Calculated properties

mBJ predicts that O4SiZr (space group Pmmm, no. 47) (constrained to the GeSiO4 lattice) has a theoretical energy band gap of 2.71 eV. Measurements on unstrained O4SiZr (amorphous) find a band gap of 6.0 eV.
rev-vdW-DF2 predicts that PtSe10Ti4 (space group P-3m1, no. 164) has a heat of formation of -0.99 eV per atom.
MACE-MPA-0 (machine-learned potential) gives Cr8Hf2TaTi (space group P-4m2, no. 115) a VRH shear modulus G of 60.80 GPa, an aggregate Young's modulus Y (VRH) of 164.8 GPa, an elastic modulus C11 of 280.9 GPa, an elastic modulus C12 of 130.0 GPa, an elastic modulus C13 of 160.6 GPa and an elastic modulus C33 of 248.2 GPa.
PBEsol predicts that Au2Pd (space group C2/m, no. 12) (-1.2% [010] uniaxial strain) has a mean atomic volume of 16.1 A^3/atom.
r²SCAN predicts that Cd3Hg2Se5 (space group Imm2, no. 44) has a VRH shear modulus G of 14.54 GPa, an aggregate Young's modulus Y (VRH) of 39.86 GPa, a Hill-averaged Poisson ratio of 0.370, a vL (polycrystal) of 3.311 km/s and a transverse wave speed cT in a polycrystalline solid of 1.503 km/s.
r²SCAN predicts that F3NiO (space group C2/m, no. 12) (remark: doubtful: it includes the strain energy of another functional's geometry) has a heat of formation of -1.42 eV per atom.
r²SCAN predicts that GdLa6Se8 (space group Fm-3m, no. 225) has a mean atomic volume of 29.9 A^3/atom.
PBEsol gives RbIrAsO6 (space group P312) (remark: doubtful) a heat of formation of -1.17 eV per atom.
PBEsol predicts that Zr2VN3 (space group Immm) (+0.5% uniaxial strain along [100]) has a distance from Zr to its farthest first-shell neighbor of 2.271 Å and an avg. transverse strain εT of -0.137 %.
MACE-MPA-0 (machine-learned potential) predicts that NiCd8 (space group I4/mmm) has a mean atomic volume of 20.4 A^3/atom.
r2SCAN+D4 predicts that Br4Sb4Se3Te (space group P3m1, no. 156) has an orientationally averaged effective hole mass (harmonic average) of 0.831 m_e.
PBEsol+D3(BJ) predicts that S2SnZn (space group P3m1, no. 156) has a heat of formation of -0.58 eV per atom.
PBEsol gives CoLiO2 (space group P63/mmc, no. 194) a mean atomic volume of 8.1 A^3/atom. Experiment gives CoLiO2 (R-3m) a volume of 8.04 Å³/atom (298 K, diffraction).
r²SCAN predicts that Fe7Pd9 (space group I4/mmm, no. 139) (under biaxial strain of +1% in the (110) plane, other dimensions fixed) (remark: not the ground state) has a theoretical energy band gap of 0.00 eV.
r²SCAN predicts that Cu3Ag (space group I4/mmm) has a near-Fermi-level density of states (DOS, window half-width ≈ 0.2 eV) of 0.279 states/eV per atom and an average electron speed at the Fermi level of 11.38 10⁵ m/s.
MACE-MPA-0 (machine-learned potential) predicts that BeZnHgSe3 (space group Cm) has a heat of formation of -0.55 eV per atom.